Simulation summary

Q: What does r2SCAN give for Ga2 In1 O6 Y1 [R3, no. 146]?
A: The computed smallest direct gap is 3.299 eV.

Task: estimate the PBE result for Ag1 Br6 In1 Rb2 [Fm-3m, no. 225] (on the lattice of Cs2AgInBr6) (remark: doubtful: the gap is so narrow that the bands may be crossed or inverted).
Answer: computed smallest direct gap 0.068 eV

Q: What does r²SCAN+D3(BJ) give for Pt2S2SeTe [C2/m] (-1% uniaxial strain along [010]) (remark: doubtful: the gap is so narrow that the bands may be crossed or inverted)?
A: The computed smallest direct gap is 0.232 eV.

Task: estimate the HSE03 result for Ge1 N2 O1 Si1 [Cm, no. 8] (-1.5% biaxial strain in the (001) plane, other dimensions held).
Answer: computed smallest direct gap 5.415 eV

Q: What does PBE0@PBE give for Al1 Ga3 N4 [P-43m, no. 215] (+1% biaxial strain in the (001) plane)?
A: The computed smallest direct gap is 4.179 eV.
Experimentally, Al1 Ga3 N4 (alloy, P63mc) has a band gap of 3.95 eV (film, 106 nm, 300 K, spectroscopic ellipsometry).

Q: What does PBEsol give for 2H-SnS2 (-3.6% biaxial strain in the (0001) plane)?
A: The computed smallest direct gap is 1.766 eV.
Experiment gives unstrained SnS2 (CdI2 type, P-3m1) a smallest direct gap of 2.88 eV (single crystal, forbidden direct transitions, optical absorption).

Task: estimate the GW (G0W0 from PBE) result for Ge3Si [R3m] (+3.6% shear strain between [0001] and [11-20]).
Answer: computed smallest direct gap 0.854 eV

Q: What does PBE give for La2 Lu1 O6 Y1 [Pm, no. 6] (-1.6% biaxial strain in the (100) plane)?
A: The computed smallest direct gap is 4.099 eV.

Task: estimate the GW (G0W0 from PBEsol) result for 3R-MoSSe.
Answer: computed smallest direct gap 2.068 eV

Task: estimate the r2SCAN result for Ge2Si [I-4m2] (+2% biaxial strain in the (110) plane).
Answer: computed smallest direct gap 0.675 eV

Q: What does PBE+D3 give for β-Si3N4 [P63/m]?
A: The computed smallest direct gap is 4.518 eV.
In the lab, Si3N4 (cubic spinel, Fd-3m) shows a band gap of 4.8 eV (powder, soft X-ray absorption and emission spectroscopy).

Q: What does HSE06@PBE give for K1 Mg1 P1 [P4/nmm, no. 129] (-4.5% biaxial strain in the (110) plane)?
A: The computed smallest direct gap is 2.884 eV.